GeBi4Te7 in P-3m1, #164, -0.5% uniaxial strain along [0001]
functional: DFT (LDA)
calculated direct band gap: 0.396 eV
observed: unstrained GeBi4Te7 (P-3m1): band gap = 0.21 eV (electrical resistivity)

ordered Sn0.125Si0.875C in Cm, #8, at 6 GPa
functional: optB88-vdW
calculated direct band gap: 1.856 eV

LaY3O6 in R3, #146
functional: DFT-r2SCAN
calculated direct band gap: 5.112 eV

SnCdZn2O4 in Pm, #6
functional: DFT-PBEsol
calculated direct band gap: 1.255 eV

ordered Sn0.5Ge0.5Sb2Te4, two-dimensional crystal, +0.8% uniaxial strain in its plane, at right angles to a shortest lattice vector
functional: DFT-HSE06
calculated direct band gap: 0.521 eV

GeS, two-dimensional crystal, -1.5% biaxial strain in its plane
functional: DFT-PBE
calculated direct band gap: 1.762 eV

ZrSSe, sheet
functional: DFT (LDA)
calculated direct band gap: 1.140 eV

CuPt-ordered In0.5Ga0.5P in R3m, #160, +3% biaxial strain in the (0001) plane, other dimensions held
functional: HSE06@PBE
calculated direct band gap: 1.060 eV
observed: unstrained In0.5Ga0.5P (CuPt-ordered, R3m): band gap = 1.8 eV (298 K, spontaneously ordered sample, approximate value)

LiNbO3 in P4mm
functional: DFT-HSE06
calculated direct band gap: 4.126 eV
observed: LiNbO3 (R3c): smallest direct gap = 4.3 eV (single crystal, 298 K, direct transition)

Al2SnWO8 in Cm, #8
functional: HSE06@PBE
calculated direct band gap: 3.948 eV

MgZn2O3 in C2/m
functional: DFT (LDA)
calculated direct band gap: 1.765 eV
observed: MgZn2O3 (alloy, P63mc): band gap = 3.99 eV (film, optical transmission)

ScYO3 in P63/mmc, #194
functional: r2SCAN+rVV10
calculated direct band gap: 3.754 eV

GeS2, two-dimensional crystal, +1.5% uniaxial strain in its plane, at right angles to a shortest lattice vector
functional: HSE06@PBE
calculated direct band gap: 2.754 eV

ordered Sc0.6Al0.4N in R-3m, #166, -0.75% uniaxial strain along [11-20]
functional: DFT-PBE
calculated direct band gap: 1.466 eV

w-BN, -2% biaxial strain in the (10-10) plane
functional: AM05
calculated direct band gap: 7.948 eV
observed: BN (hexagonal (layered), P63/mmc): smallest direct gap = 6.42 eV (film, 300 K, photocurrent excitation spectroscopy)

HfSSe, two-dimensional crystal
functional: DFT-HSE06
calculated direct band gap: 1.376 eV

TaSbO5 in I4mm, #107
functional: B3LYP
calculated direct band gap: 4.034 eV

CsCNS in Pnma, #62, +1% biaxial strain in the (001) plane, other dimensions held
functional: PBE+D3(BJ)
calculated direct band gap: 4.272 eV

ordered Hf0.5Ti0.5O2 in P-3m1, #164
functional: PBE+D3(BJ)
calculated direct band gap: 2.439 eV

ordered Ba0.5Ca0.5TiO3 in I-42m, #121, +3.6% biaxial strain in the (100) plane
functional: HSE03
calculated direct band gap: 3.133 eV

SnHfSiO6 in P2, #3
functional: HSE06@PBE
calculated direct band gap: 5.442 eV

Sr2HfSnO6 in I4/m
functional: DFT-PBE
calculated direct band gap: 4.197 eV

Si3C5 in P-43m, #215
functional: DFT (LDA)
calculated direct band gap: 1.417 eV

ordered CdSe0.5Te0.5 in P3m1, #156, +3% biaxial strain in the (0001) plane
functional: DFT-PBEsol
calculated direct band gap: 0.162 eV

anatase HfO2
functional: DFT-r2SCAN
calculated direct band gap: 5.273 eV
observed: HfO2 (phase not stated): smallest direct gap = 5.9 eV

cuprite Cu2O, +4.5% shear strain between [001] and [110]
functional: DFT (LDA)
calculated direct band gap: 0.570 eV
observed: unstrained Cu2O (cuprite, Pn-3m): band gap = 2.0 eV

ordered Ba0.5Sr0.5TiO3 in P4/mmm, #123
functional: HSE03
calculated direct band gap: 3.183 eV
observed: Ba0.5Sr0.5TiO3 (alloy, Pm-3m): smallest direct gap = 3.96 eV (film, optical transmittance)

In2Ga4Se3S3, two-dimensional crystal, +6% uniaxial strain along a shortest lattice vector
functional: r2SCAN+D3(BJ)
calculated direct band gap: 2.046 eV

ordered Mg0.5Zn0.5S0.5Se0.5 in P3m1, #156, +1.5% biaxial strain in the (0001) plane
functional: HSE06@PBE
calculated direct band gap: 2.558 eV

WMoS2Se2 in Pm, +4.5% uniaxial strain along [100], other dimensions held
functional: PBE0
calculated direct band gap: 2.641 eV
observed: WMoS2Se2 (alloy, P63/mmc): optical gap = 1.74 eV (nanostructure, UV-Vis absorbance)

2H-MoTe2 in P63/mmc, #194, +2% uniaxial strain along [11-20], other dimensions held
functional: MS2
calculated direct band gap: 0.931 eV
observed: unstrained MoTe2 (P63/mmc): smallest direct gap = 1.03 eV (room-temperature photoluminescence)

ordered GeS0.25Se0.5Te0.25 in Pm, #6, +1% uniaxial strain along [100]
functional: DFT (LDA)
calculated direct band gap: 0.672 eV